Simulation summary

| Formula | Symmetry | Case | experiment | Method | Remark | Result |
|---|---|---|---|---|---|---|
| Ta5P6 | P63/mcm | - | - | revPBE | - | density of states N(E) averaged over approximately E$_F$ ± 0.4 eV 0.416 states/eV per atom |
| trigonal Re$_2$Sn$_2$S$_7$Se | P3m1, No. 156 | biaxially strained by +2% in the (0001) plane | - | vdW-DF-C09 | - | density of states N(E) averaged over approximately E$_F$ ± 0.4 eV 0.324 states/eV per atom |
| Ca3BiVO7 | I4mm | - | - | LDA | - | density of states N(E) averaged over approximately E$_F$ ± 0.4 eV 0.251 states/eV per atom; spin polarization near the Fermi level 53.69 %; maximum local spin moment 0.744 Bohr magnetons |
| trigonal GaBNAs | P3m1, No. 156 | - | - | LDA+SOC | - | density of states N(E) averaged over approximately E$_F$ ± 0.4 eV 0.252 states/eV per atom |
| tetragonal AuLiSb | P4$_2$22, No. 93 | - | - | LDA | - | density of states N(E) averaged over approximately E$_F$ ± 0.4 eV 0.408 states/eV per atom |
| thiospinel Cr$_4$FeCuS$_8$ | - | - | ordered moment 3.06 μB (powder, for Fe, neutron diffraction) | GGA-PBE | not the ground state | density of states N(E) averaged over approximately E$_F$ ± 0.4 eV 0.530 states/eV per atom; spin polarization near the Fermi level 9.45 %; maximum local spin moment 2.971 Bohr magnetons |
| orthorhombic ZrNbTaHfO$_8$ | Cmm2, No. 35 | +1% uniaxial deformation along [100] | - | r²SCAN | doubtful | density of states N(E) averaged over approximately E$_F$ ± 0.4 eV 0.489 states/eV per atom |
| EuOs4Sb12 | Im-3 | - | - | r²SCAN | - | density of states N(E) averaged over approximately E$_F$ ± 0.4 eV 0.526 states/eV per atom; spin polarization near the Fermi level 29.33 %; maximum local spin moment 6.864 Bohr magnetons |
| tetragonal NiCoIr$_{10}$Mg$_4$B$_4$ | P4/m, No. 83 | biaxially strained by -3.6% in the (001) plane | - | GGA-PBEsol | - | density of states N(E) averaged over approximately E$_F$ ± 0.4 eV 0.625 states/eV per atom; spin polarization near the Fermi level -8.96 %; maximum local spin moment 1.553 Bohr magnetons; strain energy E$_s$ 49.36 meV/atom; average in-plane stress (σ$_{xx}$ + σ$_{yy}$)/2 (tensile > 0) -18.01 GPa |
| Hf4Nb2CN5 | P-3m1 | - | - | GGA-PBEsol | - | density of states N(E) averaged over approximately E$_F$ ± 0.4 eV 0.242 states/eV per atom |
| tetragonal NaCaO$_2$ | P4/mmm, No. 123 | - | - | GGA-PBEsol | doubtful | density of states N(E) averaged over approximately E$_F$ ± 0.4 eV 1.064 states/eV per atom |
| monoclinic Al$_8$C$_3$Sn$_3$ | C2/m, No. 12 | - | - | GGA-PBEsol | doubtful | density of states N(E) averaged over approximately E$_F$ ± 0.4 eV 0.255 states/eV per atom |
| WTaS4 | P-3m1 | - | - | r²SCAN | - | density of states N(E) averaged over approximately E$_F$ ± 0.4 eV 0.304 states/eV per atom |
| orthorhombic AlBNP | Amm2, No. 38 | - | - | rVV10 | doubtful | density of states N(E) averaged over approximately E$_F$ ± 0.4 eV 0.111 states/eV per atom |
| tetragonal NiCo$_3$Si$_8$ | I4/mmm, No. 139 | biaxially strained by +2.25% in the (001) plane | - | GGA-PBE | - | density of states N(E) averaged over approximately E$_F$ ± 0.4 eV 0.272 states/eV per atom; strain energy E$_s$ 8.051 meV/atom; average in-plane stress (σ$_{xx}$ + σ$_{yy}$)/2 (tensile > 0) 4.507 GPa |
| trigonal VTiHfN$_3$ | P3m1, No. 156 | - | - | r²SCAN | - | density of states N(E) averaged over approximately E$_F$ ± 0.4 eV 0.508 states/eV per atom |